{"formula": "CsAuS3", "sg": "C2/m", "xc": "r2SCAN+rVV10", "E_form [eV atom⁻¹]": -0.54}
{"formula": "BeB2O4", "sg": "R-3", "xc": "DFT (r2SCAN)", "r2SCAN electronic dielectric constant": 2.91}
{"formula": "Sc2Ni3B6", "sg": "Cmmm", "xc": "DFT-PBE", "volume [A^3/atom]": 9.7}
{"formula": "AlMoBr8", "sg": "Cmcm", "xc": "r2SCAN+U+rVV10", "density ρ [g/cm³]": 4.13}
{"formula": "ferric oxyhydroxide", "sg": "I41md", "lab value": "FeO(OH) (Cmc21): volume = 9.31 Å³/atom (diffraction)", "xc": "r2SCAN+U", "volume [A^3/atom]": 10.0}
{"formula": "NiBi2", "sg": "C2/m", "xc": "DFT-PBEsol", "density ρ [g/cm³]": 11.44, "density of states at the Fermi level [per eV per atom]": 0.47}
{"formula": "NaPSeS2", "sg": "P21", "xc": "DFT (r2SCAN)", "density ρ [g/cm³]": 2.59, "energy relative to competing phases [meV/atom]": 15, "crystal binding energy relative to isolated atoms [eV atom⁻¹]": 3.22}
{"formula": "CSCl6", "sg": "P-1", "xc": "r2SCAN+D4", "volume [A^3/atom]": 25.3}
{"formula": "Cs2CoCrS4", "sg": "C2", "xc": "DFT (r2SCAN)", "site magnetic moment (max.) [Bohr magnetons]": 2.11, "net magnetization [T]": 0.00, "lowest energy among non-FM spin configurations, referenced to FM [meV per magnetic atom]": -47}
{"formula": "U5Si2P2", "sg": "Cmce", "xc": "DFT (r2SCAN)", "magnetic moment [Bohr magnetons per atom]": 1.72}
{"formula": "LaMgBeH7", "sg": "Cm", "xc": "r2SCANh", "volume [A^3/atom]": 10.1}
{"formula": "Mn3Fe", "sg": "P-3m1", "xc": "DFT-PBE", "volume [A^3/atom]": 11.1}
{"formula": "Zr3Pt2Ga", "sg": "Fd-3m", "xc": "DFT (r2SCAN)", "density ρ [g/cm³]": 10.78, "energy relative to competing phases [meV/atom]": 170, "crystal binding energy relative to isolated atoms [eV atom⁻¹]": 6.09, "density of states at the Fermi level [per eV per atom]": 0.79}
{"formula": "Ti2WC3", "sg": "P-3m1", "xc": "DFT-PBE", "volume [A^3/atom]": 10.2}
{"formula": "Y(ClO4)Cl2", "sg": "I-4m2", "xc": "r2SCANh", "E_form [eV atom⁻¹]": -1.25}
{"formula": "Al3CrO4(OH)4", "sg": "Pm", "xc": "r2SCAN+rVV10", "density ρ [g/cm³]": 3.83, "energy relative to competing phases [meV/atom]": 23, "crystal binding energy relative to isolated atoms [eV atom⁻¹]": 5.33}
{"formula": "KCu3S3", "sg": "P-6m2", "xc": "DFT (r2SCAN)", "density ρ [g/cm³]": 4.07, "energy relative to competing phases [meV/atom]": 81, "crystal binding energy relative to isolated atoms [eV atom⁻¹]": 3.56, "density of states at the Fermi level [per eV per atom]": 0.78}
{"formula": "PNF2", "sg": "Cmc21", "lab value": "PNF2 (Pnma): volume = 15.15 Å³/atom (193 K, diffraction)", "xc": "DFT-PBE", "volume [A^3/atom]": 18.3}
{"formula": "KPbO2", "sg": "R-3m", "xc": "r2SCAN+rVV10", "remark": "the magnetic order is undecided", "magnetic moment [Bohr magnetons per atom]": 0.10}
{"formula": "Li2YNiAl2", "sg": "Cmcm", "xc": "DFT-PBE", "volume [A^3/atom]": 19.0}
{"formula": "NaCrTcO4", "sg": "P1", "xc": "r2SCAN+U", "site magnetic moment (max.) [Bohr magnetons]": 2.38, "net magnetization [T]": 0.00, "lowest energy among non-FM spin configurations, referenced to FM [meV per magnetic atom]": -119}
{"formula": "Cs2CoO3", "sg": "Cmcm", "case": "element: Co", "xc": "PBEsol+U+V", "mean Hubbard parameter U from linear-response calculations [eV]": 7.30, "mean extended Hubbard parameter V for metal–ligand pairs (linear response) [eV]": 1.81, "d character of the VBM (PBEsol+U+V) [%]": 6}
{"formula": "tantalum oxynitride", "sg": "Pca21", "lab value": "TaON (P21/c): band gap = 2.5 eV (approximate value)", "xc": "DFT (r2SCAN)", "calculated bandgap energy [eV]": 2.17}
{"formula": "BaAuIn", "sg": "P63/mmc", "xc": "DFT (r2SCAN)", "magnetic moment [Bohr magnetons per atom]": 0.00}
{"formula": "V2MoZn", "sg": "Fm-3m", "xc": "DFT (r2SCAN)", "magnetic moment [Bohr magnetons per atom]": 0.00}
{"formula": "NaMgSb", "sg": "P4/nmm", "xc": "DFT (r2SCAN)", "density ρ [g/cm³]": 3.41, "energy relative to competing phases [meV/atom]": -118, "crystal binding energy relative to isolated atoms [eV atom⁻¹]": 2.44}
{"formula": "CaEu2Te3", "sg": "P6322", "xc": "DFT (r2SCAN)", "remark": "the magnetic order is undecided", "site magnetic moment (max.) [Bohr magnetons]": 6.93, "net magnetization [T]": 0.77, "spin polarization ratio at the Fermi energy (absolute value) [%]": 100, "lowest energy among non-FM spin configurations, referenced to FM [meV per magnetic atom]": 4}
{"formula": "AuIO4", "sg": "C2/c", "xc": "DFT-PBE", "magnetic moment [Bohr magnetons per atom]": 0.00}
{"formula": "SmRh3", "sg": "R-3m", "xc": "DFT-PBE", "remark": "4f levels left out", "calculated bandgap energy [eV]": 0.00}
{"formula": "LiVF3", "sg": "R-3", "xc": "r2SCAN+rVV10", "site magnetic moment (max.) [Bohr magnetons]": 2.18, "net magnetization [T]": 0.00, "lowest energy among non-FM spin configurations, referenced to FM [meV per magnetic atom]": -137}
{"formula": "La3Si2B12", "sg": "Cmmm", "xc": "DFT (r2SCAN)", "B0 [GPa]": 156}
{"formula": "iron(II) chloride", "sg": "C2/m", "lab value": "FeCl2 (CdCl2 type, R-3m): density = 3.16 g/cm³ (artificial material)", "xc": "r2SCAN+U+rVV10", "density ρ [g/cm³]": 3.25}